Computed values

orthorhombic CaRu2Ga3 (Cmcm)
functional: r²SCAN
absorptive part of the interband relative permittivity at 0.5 eV: 82
absorptive part of the interband relative permittivity at 0.75 eV: 46
absorptive part of the interband relative permittivity at 1 eV: 28
absorptive part of the interband relative permittivity at 1.25 eV: 21
absorptive part of the interband relative permittivity at 1.5 eV: 18
absorptive part of the interband relative permittivity at 2 eV: 10

K2TlCu2Cl6 (P-1)
functional: HSE06
highest Cu on-site moment magnitude within atom-centered spheres: 0.43 μ_B

monoclinic In3NpF7 (Cm)
functional: r²SCAN+U
magnetic moment on the neptunium atom: 2.57 μ_B

(NH4)3(HSO4)(SO4) (C2)
functional: r²SCAN+rVV10
volumetric mass density: 1.86 g/cm³
observed: (NH4)3(HSO4)(SO4) (C2/c): density 1.831 g/cm³

monoclinic La6Pt2C (P2_1/c)
functional: r²SCAN
worst-axis resistivity scaling figure of merit ρ0 × λ: 34.8 ×10⁻¹⁶ Ω m²
transport spin polarisation: 6 %

tetragonal CaCu2Al2 (I4/mmm)
functional: r²SCAN
Ca 3d PDOS at EF (states/eV/Ca atom): 0.53
Cu 3d PDOS at EF (states/eV/Cu atom): 0.099
Al 3p PDOS at EF (states/eV/Al atom): 0.59

orthorhombic HfZrSi (Fmmm)
functional: r²SCAN
size of the Zr NMR quadrupolar coupling CQ: 17.8 MHz
maximum zirconium nuclear quadrupole resonance (NQR) frequency: 5.31 MHz
principal component of the electric field gradient at the silicon site: 4.53 ×10²¹ V/m²
EFG asymmetry (Si): 0.03

monoclinic KPbPS4 (P2_1/m)
functional: r²SCAN+rVV10
cell volume per atom: 25.2 A^3/atom
observed: KPbPS4 (Pnma): volume 26.24 Å³/atom (diffraction)